Computed values

When Mg2SiO4 (Fd-3m) is measured, the highest zone-centre phonon is 834 cm⁻¹ (Raman). According to r2SCAN, Mg2SiO4 in Fd-3m (remark: without LO-TO splitting) has a highest optical phonon frequency at Γ of 835 cm^-1.
At the SevenNet-0+D3(BJ) (machine-learned potential) level, Si2As2O in Cmc21, #36 (remark: doubtful: it relaxed to a cell whose proportions differ from the given one's by over 8%; without LO-TO splitting) shows a highest optical phonon frequency at Γ of 713 cm^-1.
At the PBE+D3(BJ) level, VS2 (vanadium sulfide) in P-3m1, #164 (at the lattice parameters of SnS2) (remark: without LO-TO splitting) shows a highest optical phonon frequency at Γ of 251 cm^-1.
In the lab, BiSbSe2Te (R3m) shows a highest zone-centre phonon of 186.6 cm⁻¹ (5 K, polarised Raman scattering). At the PET-OMat-S+D3(BJ) (machine-learned potential) level, BiSbSe2Te in R3m, #160 (remark: without LO-TO splitting) shows a highest optical phonon frequency at Γ of 182 cm^-1.
At the MACE-MPA-0 (machine-learned potential) level, Ba3SnTa2O9 in P63/mmc (remark: without LO-TO splitting) shows a highest optical phonon frequency at Γ of 793 cm^-1.
As measured, unstrained NbTe2 (monoclinic distorted 1T, C2/m) has a highest zone-centre phonon of 254.1 cm⁻¹ (Raman spectroscopy). At the optB88-vdW level, 1T-NbTe2 in P-3m1, #164 ([1-100]–[0001] shear strain: +1.12%) (remark: without LO-TO splitting) shows a highest optical phonon frequency at Γ of 245 cm^-1.
According to rVV10, WSe3 (tungsten selenide) in Pm-3m, #221 (remark: without LO-TO splitting) has a highest optical phonon frequency at Γ of 213 cm^-1.
At the PBE level, Sn3Si2GeO12 in P2, #3 (at p = 5 GPa) (remark: without LO-TO splitting) shows a highest optical phonon frequency at Γ of 995 cm^-1.
According to EAM (force field), intermetallic W3Re in Immm, #71 (remark: without LO-TO splitting) has a highest optical phonon frequency at Γ of 198 cm^-1.
At the PBEsol level, Sr2HfPbO6 (strontium hafnium lead oxide) in Fm-3m, #225 (remark: without LO-TO splitting) shows a highest optical phonon frequency at Γ of 812 cm^-1.
According to PBEsol, intermetallic LiCaSn2 in F-43m, #216 (remark: without LO-TO splitting) has a highest optical phonon frequency at Γ of 237 cm^-1.
When Al2O3 (corundum, R-3c) is measured, the highest zone-centre phonon is 751 cm⁻¹ (ceramic, Raman backscattering). At the PBEsol level, Al2O3 (aluminum oxide) in P-3m1, #164 (remark: without LO-TO splitting) shows a highest optical phonon frequency at Γ of 714 cm^-1.
At the SevenNet-0 (machine-learned potential) level, CuZnSn2O6 in R3 (remark: without LO-TO splitting) shows a highest optical phonon frequency at Γ of 557 cm^-1.
According to PET-OMAD-S (machine-learned potential), Ca2YCP in P4/mmm, #123 (remark: without LO-TO splitting) has a highest optical phonon frequency at Γ of 427 cm^-1.
As measured, unstrained InSb (zinc blende, F-43m) has a highest zone-centre phonon of 180 cm⁻¹ (Raman spectroscopy). At the SevenNet-l3i5 (machine-learned potential) level, NaCl-type InSb (biaxial ε_∥ = +0.5%, (001) plane) (remark: without LO-TO splitting) shows a highest optical phonon frequency at Γ of 47 cm^-1.
At the r2SCAN+rVV10 level, MgSnO2 in P4mm (at 2 GPa) (remark: without LO-TO splitting) shows a highest optical phonon frequency at Γ of 626 cm^-1.